DFT results

trigonal MnFeTe2 (P-3m1)
functional: PBEsol
remark: doubtful
spin polarization near E_F: 7.16 %

rhombohedral antimony tritelluride (R-3m), isolated sheet, 3-layer
functional: HSE06
ionisation energy: 4.73 eV

trigonal In3NP2(11-20) slab (P3m1), film 3.9 angstroms in thickness
functional: PBEsol
E_surf: 0.48 J/m2

MnB, (001) film, about 8 Å thick, with Fe for the outermost Mn
functional: revPBE
electron work function: 4.44 eV

Sn3Se2S4 (P-1), sheet, 1 layer
functional: PBE+D3(BJ)
cleavage energy E_cl: 0.33 J/m2

FeOCl (Pmmn), sheet, 1 layer
functional: rev-vdW-DF2
remark: not the ground state
magnetic moment: 1.32 Bohr magnetons per atom

Ga3Al2P5 (R3m), (11-20) surface, 7.7 Å film
functional: PBE+D3
remark: doubtful: it includes the strain energy of another functional's geometry
E_surf: 1.02 J/m2

α-Ga2O3 (R-3c), neutral Ga vacancy, 40-atom cell, Ga-rich
functional: RPBE
remark: doubtful: it includes the strain energy of another functional's geometry
ΔE_f: 8.97 eV

Sn2Si4C5Ge (Cm)
functional: PBE
D(E) averaged from about 0.4 eV below to about 0.4 eV above E_F: 0.107 states/eV per atom

GeSi7 (P-43m), neutral Ge vacancy, 32-atom cell, Ge-rich
functional: SevenNet-0 (machine-learned potential)
ΔE_f: 2.35 eV

orthorhombic chromium sulfur bromide (Pmmn)
functional: r2SCAN+rVV10
unit-cell parameter a: 3.528 Å
unit-cell parameter b: 4.744 Å
lattice parameter c: 7.963 Å
observed: a = 3.503, b = 4.763, c = 7.963 Å (single crystal, 294 K, single-crystal X-ray diffraction, on the paper's own axes)

tetragonal ordered Sn0.0625Ge0.0625Si0.875 (P-42m)
functional: PBEsol
unit-cell parameter a: 5.521 Å
lattice parameter c: 11.04 Å

BN, Si substituting for B in a sheet, under +1.6% of biaxial strain in its plane, 1 in 16
functional: PBEsol
remark: doubtful
E_vac − E_CBM: 2.90 eV

trigonal ordered GaTe0.5Se0.5 (P3m1), isolated sheet, 3-layer
functional: PBE+D3(BJ)
average distance from each atom to its closest neighbor: 2.518 Å
thickness excluding van der Waals radii: 21.15 Å
average layer spacing d_avg: 8.118 Å

tetragonal Mg2SiGeP4 (I-4)
functional: PET-OMat-S (machine-learned potential)
formation enthalpy: -0.38 eV atom⁻¹

SrPd2Ge2 (I4/mmm), (100) surface, 6.6 Å film
functional: optB88-vdW
remark: doubtful: it includes the strain energy of another functional's geometry
E_surf: 1.08 J/m2

monoclinic arsenic(III) selenide (P21/c)
functional: PBE+D3(BJ)
volume per atom: 24.1 Å3/atom
observed: volume 25.93 Å³/atom (diffraction)

hexagonal MoAl5(10-10) slab (P6322), film 4.3 angstroms in thickness
functional: PET-OMat-S (machine-learned potential)
E_surf: 1.83 J/m2

tetragonal ZrTaC2 (P4/mmm)
functional: PBEsol
volume per atom: 11.7 Å3/atom

B2 W0.5Mo0.5(1 1 0) slab, film 17.8 angstroms in thickness
functional: PBEsol
D(E) averaged from about 0.2 eV below to about 0.2 eV above E_F: 0.649 states/eV per atom

rock-salt hafnium mononitride(0 0 1) slab, film 9.0 angstroms in thickness
functional: PBEsol
E_surf: 1.80 J/m2

monoclinic GaAl2As2P(0 1 0) slab (Cm), film 8.0 angstroms in thickness
functional: AM05
E_vac − E_CBM: 4.12 eV

orthorhombic FeCoB2 (Pmc21)
functional: PBE
D(E) averaged from about 0.2 eV below to about 0.2 eV above E_F: 0.548 states/eV per atom
spin polarization near E_F: -62.94 %
largest local spin magnetic moment μ_spin: 1.125 Bohr magnetons

trigonal ordered SnS1.5Se0.5 (P3m1), As-on-S substitution (site 2 of 3), +1% (0001) epitaxial strain, dopant fraction 1/12
functional: PBEsol+D3(BJ)
remark: doubtful
total magnetic moment per cell: 0.071 Bohr magnetons
largest local spin magnetic moment μ_spin: 0.019 Bohr magnetons